Computed values

We ran LDA on Pb3SnTi2O9 (Cm) (+1% uniaxial strain along [010], other dimensions held) (remark: doubtful) and found that its mean electron effective mass is 1.23 electron masses.
We ran revTPSS on Pd2HgCoO4 (C2/m, #12) and found that its density of states within about 0.2 eV of the Fermi level is 0.417 states/eV per atom.
Experimentally, Ba2N (R-3m) at ambient pressure has a band gap of 0 eV (metallic, no gap). We ran PW91 on Ba2N (R-3m, #166) (2 GPa) and found that its calculated band gap is 0.00 eV.
When Hf3Ag3Sn2 (P4mm, #99) is calculated with LDA, the density is 12.04 g/cm³, the mean distance to the nearest neighbour is 2.875 Å, the lattice constant a is 4.385 Å, the lattice constant c is 7.863 Å and the mean distance from the Hf site to its 12 nearest neighbours is 3.033 Å.
When In2GaSb3 (I-4m2, #119) is calculated with PBEsol, the lowest optical phonon at the zone centre (negative if imaginary) is 33.47 cm⁻¹.
When AlAs (zincblende, F-43m) is measured, the smallest direct gap is 3.03 eV (300 K, excitonic gap, photoluminescence). We ran RPBE on wurtzite AlAs (P63mc, #186) and found that its calculated smallest direct gap is 1.713 eV.
When GaAl5N6 (P3m1, #156) is calculated with r²SCAN (remark: doubtful: it includes the strain energy of another functional's geometry), the formation energy is -1.44 eV per atom.
As measured, HfC (Fm-3m) has a = 4.638 Å and a density of 12.3 g/cm³ (rocksalt, 298 K). When rock-salt HfC is calculated with PBEsol, the lattice constant a is 4.605 Å, the density is 12.96 g/cm³ and the mean distance to the nearest neighbour is 2.303 Å.
We ran r²SCAN on MgCdS2 (R-3m) and found that its volume is 19.0 Å³ per atom.
When GaAl6P7 (R3m) is calculated with PBEsol, the mean electron effective mass is 0.33 electron masses.
We ran r²SCAN on Bi2SbTe3 (P-3m1, #164) (biaxially strained by -1.6% in the (0001) plane) and found that its density of states within about 0.2 eV of the Fermi level is 0.691 states/eV per atom, its energy relative to the unstrained cell is 1.205 meV/atom and its mean in-plane stress, positive in tension is -0.081 GPa.
We ran LDA on Zn5S2SeTe2 (R3m, #160) and found that its hole mass (harmonic mean over directions) is 0.228 m_e.
In experiments on unstrained Fe0.5Ni0.5 (alloy, Fm-3m), the saturation moment per atom is 1.69 μB (experimental value quoted from Swartzendruber et al.). We ran PBE on L10 NiFe (+3% biaxial strain parallel to (110), zero out-of-plane strain) and found that its net magnetic moment is 1.63 μB per atom.
When hcp Mg is calculated with PBE+D3 (remark: doubtful), the density of states within about 0.2 eV of the Fermi level is 0.331 states/eV per atom.
In experiments on MgF2 (P42/mnm), the highest zone-centre phonon is 515 cm⁻¹ (polarized Raman scattering at room temperature). When fluorite MgF2 (Fm-3m) is calculated with PBE (remark: without LO-TO splitting), the highest zone-center phonon frequency is 385 cm⁻¹.
Experiment gives PbS (Fm-3m) a volume of 26.15 Å³/atom (diffraction). When PbS (P63mc, #186) is calculated with LDA, the volume is 25.4 Å³ per atom.
We ran r²SCAN on PbZnTe2 (R-3m) (at 1 GPa) and found that its density of states within about 0.2 eV of the Fermi level is 0.119 states/eV per atom.
We ran rev-vdW-DF2 on ScGe2SbS5 (P3m1, #156) and found that its volume is 21.4 Å³ per atom.
We ran PBEsol on In4SbAs3 (P-43m, #215) (remark: doubtful) and found that its lowest optical phonon at the zone centre (negative if imaginary) is 42.54 cm⁻¹.
We ran PBEsol on Ce3ZrO8 (C2/c, #15) and found that its formation energy is -3.52 eV per atom.
When a two-dimensional crystal of WMoSe4 (in-plane uniaxial ε = +2.25%, ⊥ shortest lattice translation) is calculated with PBE, the energy relative to the unstrained cell is 5.003 meV/atom and the uniaxial stress, positive in tension is 2.299 N/m.
We ran GFN1-xTB (tight binding) on GaAl6As6Sb (R3m) and found that its volume is 22.6 Å³ per atom.
In experiments on BaTiO3 (R3m), the volume is 12.83 Å³/atom (diffraction). When rhombohedral BaTiO3 (R3m) is calculated with PBEsol, the volume is 12.9 Å³ per atom.
When LiC (Immm, #71) (biaxially strained by -1.2% in the (001) plane) is calculated with PBEsol, the lowest optical phonon at the zone centre (negative if imaginary) is 283.7 cm⁻¹, the mean electronic relative permittivity is 3.460 and the long-wavelength refractive index (mean over directions) is 1.860.